Calculated properties

crystal & space group & case & theory & remark & result & experiment \\
\hline
AuZnAl & F-43m & compare: mixture & BEEF-vdW & - & BEEF-vdW formation energy -0.206 eV/atom; Bayesian error estimate for the energy of formation (BEEF-vdW) 0.173 eV/atom; ensemble spread of the energy of decomposition into competing phases 47 meV/atom; fraction of ensemble samples in which its formation from the competing phases is energetically favourable 22 % & - \\
ZnIn2SnP4 & I-42m & (211) surface & DFT (r2SCAN) & - & specific surface energy 0.83 J/m² & - \\
TiNbO3(PO4) & Pc & - & hybrid DFT (HSE06) & - & theoretical band gap 3.78 eV & - \\
Y2ZnSe4 & Pnma & (001) face & r²SCAN+rVV10 & - & specific surface energy 0.72 J/m² & - \\
ZnZrSe3 & P-3m1 & - & DFT (r2SCAN) & - & ΔH_f -1.22 eV/atom & - \\
Ti5Si3C & P63/mcm & - & DFT (r2SCAN) & - & shear modulus 118 GPa; Young's modulus E 285 GPa & - \\
WBSe3 & R3m & - & rev-vdW-DF2 & - & volume 18.8 A^3/atom & - \\
Mg7Nb18O36 & Pm & - & DFT (r2SCAN) & - & crystallographic density D_x 5.68 g/cm^3; energy relative to the most stable decomposition products 60 meV/atom; cohesion energy 6.47 eV/atom; electronic density of states at the Fermi level N(E_F) 0.17 per eV per atom & - \\
Mg16Cd7Sb2Te23 & P1 & (010) face & DFT (r2SCAN) & - & specific surface energy 0.27 J/m² & - \\
Ag7ZnMnGa7O8S8 & P1 & - & DFT (r2SCAN) & - & net spin moment 0.00 μB per atom & - \\
Ba2Pt3Ge3 & P63/mcm & (11-23) surface & r²SCAN+rVV10 & - & specific surface energy 0.74 J/m² & - \\
CuTcO4 & Cmcm & (010) face & r²SCAN+U+rVV10 & - & specific surface energy 0.38 J/m² & - \\
TlBaPtTaO6 & F-43m & - & DFT (r2SCAN) & - & net spin moment 0.00 μB per atom & - \\
wolframite-type gallium tantalate & P2/c & - & hybrid DFT (HSE06) & - & theoretical minimum vertical gap between the valence and conduction bands 5.38 eV; theoretical E_gap with SO coupling 5.17 eV & band gap = 4.61 eV (powder, diffuse reflectance) \\
CuCd2GaS4 & Cm & - & hybrid DFT (HSE06) & - & ΔH_f -0.69 eV/atom & - \\
Cs2K2Mg3F10 & Cmce & - & r²SCAN+rVV10 & - & elongation ratio of the Wulff shape 1.29; equilibrium crystal shape (ECS) flatness 1.34; surface area fraction of the dominant form on the equilibrium crystal shape 38 %; weighted surface energy γ̄ (Wulff shape) 0.45 J/m²; formation energy of a 5 nm nanoparticle -3.422 eV/atom; sphericity of the equilibrium crystal shape 0.88 & - \\
Zr16Cd5Ga5N8 & R3m & - & DFT (r2SCAN) & - & shear modulus 80 GPa; Young's modulus E 200 GPa & - \\
Na3Li2Cu5O6F2 & P21/m & - & DFT (r2SCAN) & the magnetic order is undecided & site magnetic moment (max.) 0.61 μB; magnetization 0.00 T; spin polarization ratio at the Fermi energy (absolute value) 0.00 %; energy of the lowest non-ferromagnetic order relative to the ferromagnetic state -1 meV per magnetic atom & - \\
LiZn3InS5 & I-4 & - & r²SCAN+rVV10 & - & ΔH_f -1.01 eV/atom & - \\
Pr3Tb3Al2Br6 & Fmmm & (010) face & RPBE & - & hydrogen adsorption energy calculated with the RPBE functional -0.18 eV & - \\
CdAl3Sb3Te & Pmm2 & - & hybrid DFT (HSE06) & - & theoretical band gap 1.50 eV & - \\
Rb4Fe16GeTe19 & C2 & - & DFT (r2SCAN) & - & bulk modulus B 17 GPa & - \\
Na2ZnSe2 & Ibam & (010) surface & DFT (r2SCAN) & - & E_vac − E_VBM 4.95 eV & - \\
SrCa2GeS4 & P31 & - & DD-r²SCANH with spin-orbit coupling & - & bandgap difference (lowest direct − fundamental, DD-r2SCANH) 0.00 eV & - \\